GGA-PBEsol predicts that Sn₃PtS₈ [R-3m, No. 166] (under biaxial strain of +0.8% in the (0001) plane) (remark: without LO-TO splitting) has a top optical phonon of 337 cm-1.
GGA-PBE gives AlBN₂ [R3m, No. 160] (under biaxial strain of -1% in the (0001) plane) (remark: without LO-TO splitting) a top optical phonon of 1008 cm-1.
CHGNet 0.3.0 (machine-learned potential) predicts that LiMg7 [P-6m2] (+0.5% biaxial strain in the (0001) plane) (remark: without LO-TO splitting) has a top optical phonon of 220 cm-1.
MACE-MPA-0+D3(BJ) (machine-learned potential) predicts that wurtzite CdS [P6₃mc, No. 186] (uniaxial strain ∥ [11-20]: +1%) (remark: without LO-TO splitting) has a top optical phonon of 289 cm-1. Measurements on CdS (F-43m) find a highest zone-centre phonon of 246 cm⁻¹ (film, 4.1 nm, 100 K, in situ resonant Raman).
PET-OMat-S (machine-learned potential) gives A-type Y2O3 [P-3m1] (remark: without LO-TO splitting) a top optical phonon of 485 cm-1. Experiment gives Y2O3 (Ia-3) a highest zone-centre phonon of 592 cm⁻¹ (powder, Raman).
GGA-PBE predicts that rock-salt TiN [Fm-3m] (remark: without LO-TO splitting) has a top optical phonon of 508 cm-1.
AM05 predicts that CsCl-type MgPd [Pm-3m, No. 221] (uniaxial strain ∥ [001]: +2%) (remark: without LO-TO splitting) has a top optical phonon of 256 cm-1.
GGA-PBEsol predicts that LiInO₂ [I4₁/amd, No. 141] (under biaxial strain of -1.2% in the (001) plane) (remark: without LO-TO splitting) has a top optical phonon of 578 cm-1.
DFT-LDA predicts that Cu2InScO4 [P-3m1] (remark: without LO-TO splitting) has a top optical phonon of 751 cm-1.
MACE-MPA-0+D3(BJ) (machine-learned potential) predicts that CdI2-type HfSe₂ (under biaxial strain of +1% in the (0001) plane) (remark: without LO-TO splitting) has a top optical phonon of 207 cm-1.
Stillinger-Weber (force field) predicts that Hg₅S₃Se₂ [R3m, No. 160] (remark: without LO-TO splitting) has a top optical phonon of 342 cm-1.
MACE-MPA-0 (machine-learned potential) predicts that HfNbSiO₆ [Imm2, No. 44] (remark: without LO-TO splitting) has a top optical phonon of 666 cm-1.